r2SCAN run on interface between NbSi2 and InP(110) finished: energy per unit interface area = 1.48 J/m^2
r²SCAN+rVV10 with HSE06 band edges run on bixbyite-structured In2O3(110) with a Rh(001) overlayer finished: electron barrier height = -0.0686 eV
r²SCAN+rVV10 run on NiO2 (2L) finished: work of separation = 0.330 J/m^2, interlayer sliding stiffness = 26.4 GPa/nm, spacing between the closest atomic planes of the two layers = 2.49 Å
HSE06 with spin-orbit coupling where it matters, averaged at 300 K, over all directions run on chalcopyrite BeSiAs2 finished: average effective mass of holes with the HSE06 hybrid functional = 0.38 m0
r²SCAN+rVV10 with HSE06 band edges run on SrMg2Sb2(0001) on a trigonal La2O3(01-11) substrate, coincidence cell 2 finished: valence band offset of SrMg2Sb2 with respect to La2O3 = 3.53 eV, conduction band offset of SrMg2Sb2 with respect to La2O3 = -0.448 eV
r2SCAN run on Fe4 Ge2 Lu1 (space group Pnnm) finished: maximum atomic magnetic moment μ_max = 2.64 Bohr magnetons, μ_0M = 1.094 T, magnitude of the spin polarization at the Fermi level = 9 %, energy of the lowest non-ferromagnetic order relative to the ferromagnetic state = 21 meV per magnetic atom; vs experimental value: ordered moment = 0.44 μB (orthorhombic low-temperature phase, powder, for Fe, neutron diffraction)
r²SCAN+rVV10 run on NbO(100)/BiCuS2(001) (remark: this method failed a lab check: work of separation) finished: work of separation = 2.44 J/m^2
HSE06 + spin-orbit coupling run on In0.25Ga0.75As0.8125Sb0.1875/Al0.0625Ga0.9375As0.6875Sb0.3125 interface grown on GaAs(001) finished: conduction band offset of Al0.0625Ga0.9375As0.6875Sb0.3125 with respect to In0.25Ga0.75As0.8125Sb0.1875 = 0.318 eV, valence band offset of In0.25Ga0.75As0.8125Sb0.1875 with respect to Al0.0625Ga0.9375As0.6875Sb0.3125 = -0.0707 eV, theoretical band gap E_g of In0.25Ga0.75As0.8125Sb0.1875 = 0.731 eV, theoretical band gap E_g of Al0.0625Ga0.9375As0.6875Sb0.3125 = 0.979 eV
r²SCAN+rVV10 with HSE06 band edges run on Nb(110)/Ag3PSe4(010) interface (remark: this method failed a lab check: a barrier's change between two metals on one substrate) finished: electron barrier height = 0.898 eV, hole barrier height = 0.430 eV
r²SCAN+rVV10 run on K2PtCl6(111)/AlSb(110) finished: work of separation = 0.471 J/m^2, shortest interatomic distance across the interface = 2.14 Å, interfacial dipole shift = 0.271 eV
r²SCAN+rVV10 run on Ag(110)/CuGaTe2(110) (remark: this method failed a lab check: work of separation) finished: work of separation = 1.05 J/m^2
r²SCAN+rVV10 run on monolayer BiOCl on Pd(111) finished: unrelaxed work of separation W_sep = 0.600 J/m^2, monolayer–substrate separation = 2.50 Å, work function Φ of the contact = 5.34 eV, vacuum level shift on adding the 2D layer = -0.618 eV